TiReS₃Se in P3m1, at 1.5 GPa
functional: PBE+D3(BJ)
density of states within about 0.2 eV of the Fermi level: 0.672 states/eV per atom

TaW in Cmmm, -0.75% uniaxial strain along [001]
functional: DFT (PBE)
lattice constant a: 3.249 Å
lattice constant b: 4.628 Å
lattice constant c: 4.521 Å
density: 17.82 g/cm³
mean distance to the nearest neighbour: 2.784 Å
shortest distance from Ta to its first shell of neighbours: 2.784 Å

delafossite AgInO2 in R-3m
functional: HSE06@PBE
computed band gap: 1.50 eV
expt.: optical gap 1.9 eV (optical onset)

LaPbAlHfO6 in F-43m
functional: DFT-LDA
volume: 11.9 Å³ per atom

CuAu-type NaBi
functional: r2SCAN meta-GGA
volume: 28.3 Å³ per atom

BaTiO3 in Amm2
functional: PET-OMat-S (machine-learned potential)
volume: 13.6 Å³ per atom
expt.: volume 12.87 Å³/atom (diffraction)

InGaAlAs₃ in P3m1
functional: DFT (PBEsol)
remark: without LO-TO splitting
highest zone-center phonon frequency: 358 cm⁻¹

TiO2 in P42/nmc
functional: SevenNet-l3i5 (machine-learned potential)
remark: without LO-TO splitting
highest zone-center phonon frequency: 620 cm⁻¹
expt.: TiO2 (rutile, P42/mnm): highest zone-centre phonon 826.6 cm⁻¹ (B2g mode, Raman scattering)

Nb₂Se₅ in I4/mmm, at 2 GPa
functional: optB86b-vdW
density of states within about 0.2 eV of the Fermi level: 0.508 states/eV per atom

NaGe₃P₃ in Pmc2₁
functional: SevenNet-l3i5 (machine-learned potential)
volume: 23.2 Å³ per atom
expt.: volume 22.51 Å³/atom (93 K, diffraction)

ScInO₃ in R3c, -1% biaxial strain in the (10-10) plane
functional: DFT (PBEsol)
computed band gap: 2.89 eV

AlB₂N₃ in Cmc2₁, +1.6% biaxial strain in the (010) plane, other dimensions held
functional: DFT (PBE)
energy relative to the unstrained cell: 6.812 meV/atom
mean in-plane stress, positive in tension: 9.310 GPa

ZnSiN2 in R3m
functional: DFT-LDA
hole mass (harmonic mean over directions): 0.644 m_e

cinnabar mercuric telluride, at 1 GPa
functional: MACE-MPA-0 (machine-learned potential)
remark: without LO-TO splitting
highest zone-center phonon frequency: 164 cm⁻¹
expt.: HgTe (zinc blende, F-43m): highest zone-centre phonon 116 cm⁻¹ (film, 1.5 K, resonant Raman scattering)

WReS₂Se₂ in P3m1
functional: PET-OMat-S (machine-learned potential)
remark: doubtful: it includes the strain energy of another functional's geometry
formation energy: -0.41 eV per atom

tetragonal lead monoxide
functional: r2SCAN+rVV10
lattice constant a: 3.991 Å
lattice constant c: 4.989 Å
density: 9.328 g/cm³
mean distance to the nearest neighbour: 2.322 Å
expt.: a = 3.97 Å (tP4), density 9.14 g/cm³ (litharge, tetragonal, specific gravity)

hcp hafnium
functional: DFT (PBE)
resistivity times mean free path, ρλ (in the basal plane): 15.01 10⁻¹⁶ Ω m²
resistivity times mean free path, ρλ (along c): 11.29 10⁻¹⁶ Ω m²

Ni₂GaAl₃ in Pmmm, at 3 GPa
functional: PET-OMAD-S (machine-learned potential)
volume: 14.4 Å³ per atom

1T-HfSe2 in P-3m1, +3% biaxial strain in the (0001) plane
functional: DFT-LDA
lowest optical phonon at the zone centre (negative if imaginary): 95.28 cm⁻¹

W₃Ag in P2/m, +3% biaxial strain in the (010) plane, other dimensions held
functional: EAM (force field)
energy relative to the unstrained cell: 55.12 meV/atom
mean in-plane stress, positive in tension: 16.92 GPa

tungsten diselenide (WSe₂), 2D form, +2% biaxial strain in its plane
functional: DFT (PBE)
remark: without LO-TO splitting
highest zone-center phonon frequency: 294 cm⁻¹

ZnSn₃O₄ in P4mm, at 4.5 GPa
functional: HSE06@PBE
computed band gap: 0.69 eV

NiCoAl in F4̄3m
functional: PW91
density of states within about 0.2 eV of the Fermi level: 1.562 states/eV per atom
mean Fermi velocity: 1.672 10⁵ m/s
spin polarisation near the Fermi level: -65.56 %
largest spin moment on one atom: 0.736 μB

GePb₈C in Imm2
functional: DFT (PBEsol)
volume: 34.4 Å³ per atom